Rh₃Ti (Pm3̄m), applied [110]–[001] shear of +3.6% | DFT-r2SCAN | N(E) within ~0.2 eV of EF: 0.872 states/eV per atom | Fermi-surface average of vF: 4.201 10⁵ m/s | strain energy: 9.989 meV/atom | shear stress: 6.412 GPa
BaCu₂S₄Ti (I222), under 1.5 GPa pressure | MACE-MPA-0 (machine-learned potential) | V/N: 22.4 Å^3/atom
ZnRhTe (F-43m), -2.4% biaxial strain in the (110) plane | vdW-DF2 | N(E) within ~0.2 eV of EF: 0.595 states/eV per atom | Fermi-surface average of vF: 5.011 10⁵ m/s | strain energy: 5.314 meV/atom | mean in-plane stress σ∥ (positive = tensile): -1.645 GPa
La4CoBiSb (Amm2), -1.5% uniaxial strain along [100] | DFT-PBEsol | V/N: 28.6 Å^3/atom
C₁₄H₁₈Au₂Cl₄N₂ (C2/m), -0.75% (001) biaxial strain | rVV10 | V/N: 10.9 Å^3/atom; vs observed: unstrained C14H18Au2Cl4N2 (C2/m): volume = 11.88 Å³/atom (298 K, diffraction)
Fe3CoPd2Ni6 (P4mm), +1.5% biaxial strain in the (110) plane | DFT-HSE06 | N(E) within ~0.4 eV of EF: 0.282 states/eV per atom | degree of spin polarisation around EF: -24.72 % | max. atomic spin moment ms: 3.577 μB
Ni₃RuV₂ (P4/mmm) | PET-OMat-S (machine-learned potential) | formation energy from the elements: -0.06 eV/atom
ordered CdTe₀.₇₅Se₀.₂₅ (P4̄3m), -0.8% (001) biaxial strain | DFT-PBEsol | me*: 0.05 m0
V2MoS6 (P-6m2) | rev-vdW-DF2 | V/N: 17.8 Å^3/atom
SSe₉Sn₃Zr₂ (P3m1), +3% axial strain in the [112̄0] direction | r2SCAN+D3(BJ) | strain energy: 7.071 meV/atom | longitudinal stress in uniaxial tension (+) or compression (−): 2.897 GPa
AlCu₃GaHf₂Ni (P3m1), under 2.5 GPa pressure | vdW-DF3-opt2 | N(E) within ~0.4 eV of EF: 0.433 states/eV per atom
Cu₂Ge₄La₃ (C2/m) | MACE-MPA-0 (machine-learned potential) | wavenumber of the lowest-lying optical phonon at the Brillouin zone centre (negative if imaginary): 63.42 cm⁻¹